{"formula": "IrPtRh4Co6", "sg": "#1", "xc": "r2SCAN+rVV10", "net moment [μB per atom]": 1.41}
{"formula": "Sn3CGe2", "sg": "P3m1", "case": "(11-20) surface, 8.1 Å film", "xc": "PBEsol", "mean distance to the nearest neighbour [Å]": 2.401, "distance between the film's outermost nuclei [Å]": 7.353, "shortest distance between two atoms [Å]": 2.098}
{"formula": "FeSb2 (iron diantimonide)", "case": "thin film exposing the (001) face, thickness of about 8 Å, with substitution of the outermost Fe by Ni", "xc": "rVV10", "work function [eV]": 4.58}
{"formula": "YMnSi (100) surface", "sg": "#129", "case": "3.9 Å slab", "xc": "PET-OMat-S (machine-learned potential)", "surface energy [J/m²]": 1.50}
{"formula": "W2MoS5Se", "case": "Vac_W^0 (next to 5 S and 1 Se) in a sheet, 27-atom host supercell", "xc": "r2SCAN", "height between the outermost atoms [Å]": 3.327, "mean outward shift of the defect site's first shell of neighbours [Å]": 0.035, "largest shift of a host atom [Å]": 0.225}
{"formula": "rutile tin dioxide", "case": "N_O, -0.8% (001) epitaxial strain, dopant fraction 1/16", "xc": "PBEsol", "net spin moment of the cell [μB]": 1}
{"formula": "Ba3Sr", "sg": "#225", "case": "Sr_Ba^0 (next to 8 Ba), 32-atom host supercell", "xc": "PBEsol", "mean outward shift of the defect site's first shell of neighbours [Å]": -0.014, "largest shift of a host atom [Å]": 0.014}
{"formula": "TlAlSSe (11-20) surface", "sg": "#160", "case": "5.5 Å slab", "xc": "PBEsol", "electron affinity [eV]": 3.42}
{"formula": "YAg2", "sg": "I4/mmm", "case": "(100) surface, 3.6 Å film", "xc": "PET-OMat-S (machine-learned potential)", "surface energy [J/m²]": 1.13}
{"formula": "HfGeTe4", "sg": "Cmc21", "case": "(110) surface, 7.7 Å film", "xc": "PBEsol", "calculated smallest direct gap [eV]": 0.633}
{"formula": "CdSnSb2 (11-20) surface", "sg": "#160", "case": "4.7 Å slab", "xc": "PBE", "electron affinity [eV]": 4.21}
{"formula": "CdBiO2Cl", "sg": "P21/m", "measured": "a = 7.588, b = 4.14, c = 6.059 Å (293 K, powder X-ray diffraction, on the paper's own axes)", "xc": "PBE+D3(BJ)", "lattice constant a [Å]": 6.092, "lattice constant b [Å]": 4.198, "lattice constant c [Å]": 7.604, "density [g/cm³]": 6.759, "mean distance to the nearest neighbour [Å]": 2.260, "β of the conventional cell [°]": 100.8}
{"formula": "V2CAs MAX phase", "xc": "SevenNet-0 (machine-learned potential)", "energy of formation [eV per atom]": -0.58}
{"formula": "AlIn3NSb3", "sg": "#160", "case": "C_N, (0001) biaxial strain ε_∥ = +1.2% (ordered-cell indexing), 1 of 4 sublattice sites", "xc": "PBEsol", "substitution energy [eV]": 1.72}
{"formula": "LaPt2GeSi", "case": "thin film exposing the (010) face, approximately 11 Å in thickness, {100}-oriented with respect to the parent tetragonal axes", "xc": "r2SCAN+SOC", "density of states within about 0.2 eV of the Fermi level [states/eV per atom]": 0.403}
{"formula": "BN (boron nitride)", "sg": "#187", "case": "C_N (site 1 of 2), doped with 12.5% carbon", "measured": "undoped BN (P-6m2): optical gap = 6.04 eV (deep-UV cryogenic micro-photoluminescence of the exciton)", "xc": "PBE0", "calculated widest gap near the Fermi level [eV]": 2.645, "calculated gap between filled and empty levels [eV]": 2.340, "net spin moment of the cell [μB]": 1, "largest spin moment on one atom [μB]": 0.236}
{"formula": "ThNi2B2C", "sg": "#139", "measured": "a = 3.7, c = 10.19 Å (polycrystal, powder X-ray diffraction)", "xc": "r2SCAN", "lattice constant a [Å]": 3.688, "lattice constant c [Å]": 10.11}
{"formula": "Sn2Ge2TeSe7", "case": "two-dimensional crystal", "xc": "PBEsol", "remark": "doubtful", "ionization potential [eV]": 5.54}
{"formula": "willemite-II silicon nitride", "case": "Ga_Si, 1 out of 12", "xc": "r2SCAN", "substitution energy [eV]": 3.20}
{"formula": "KO3Br (11-20) surface", "sg": "#160", "case": "17.8 Å slab", "xc": "r2SCAN+D3(BJ)-ATM", "ionization potential [eV]": 6.66}
{"formula": "Mo3MnAl2 (110) surface", "sg": "#99", "case": "8.7 Å slab", "xc": "PBEsol", "remark": "doubtful", "work function [eV]": 4.82}
{"formula": "MgSiAs2", "sg": "Pna21", "case": "(010) surface, 12.6 Å film", "measured": "bulk MgSiAs2 (I-42d): optical gap = 1.83 eV (at an unstated temperature)", "xc": "PBEsol", "calculated smallest direct gap [eV]": 1.477}
{"formula": "perovskite potassium magnesium fluoride", "sg": "#221", "case": "Vac_K^0, 40-atom host supercell", "xc": "r2SCAN", "net spin moment of the cell [μB]": 0.990, "largest spin moment on one atom [μB]": 0.042}
{"formula": "cubic RbCdF3", "sg": "Pm-3m", "xc": "HSE06", "calculated widest gap near the Fermi level [eV]": 5.221, "calculated gap between filled and empty levels [eV]": 5.221}
{"formula": "Sc3AlN4", "sg": "#12", "xc": "PET-MAD-S 1.6 (machine-learned potential)", "energy of formation [eV per atom]": -1.96}
{"formula": "AlInN2 (11-20) surface", "sg": "#166", "case": "9.2 Å slab", "xc": "LDA", "work function [eV]": 4.75}
{"formula": "CsO2 (cesium superoxide)", "sg": "#139", "case": "Vac_Cs^0, (001) biaxial strain ε = -2%, 24-atom cell, Cs-rich limit", "xc": "PBEsol", "defect formation energy [eV]": 3.38}
{"formula": "BSbO4", "sg": "I-4", "xc": "MACE-MPA-0 (machine-learned potential)", "energy of formation [eV per atom]": -1.81}
{"formula": "In4S5Se", "sg": "#5", "xc": "SevenNet-l3i5 (machine-learned potential)", "shear modulus (Hill average) [GPa]": 17.24, "Young's modulus (Hill average) [GPa]": 47.68, "Poisson's ratio (Hill average)": 0.383, "longitudinal speed of sound in a polycrystal [km/s]": 4.294, "transverse speed of sound in a polycrystal [km/s]": 1.870, "elastic Debye temperature [K]": 219.4}
{"formula": "Cs2InAlBr4Cl2 (100) surface", "sg": "#139", "case": "15.8 Å slab", "xc": "PBEsol", "remark": "doubtful: the cells may differ in a second way, such as a distortion that only some of them made, so their differences needn't come from the stated change", "ionization potential [eV]": 5.80}
{"formula": "CdSnSi2O7", "sg": "#5", "xc": "MACE-MPA-0 (machine-learned potential)", "volume [Å³ per atom]": 12.4}
{"formula": "Cu2O", "sg": "Pn-3m", "measured": "a = 4.267 Å", "xc": "PBE", "lattice constant a [Å]": 4.298}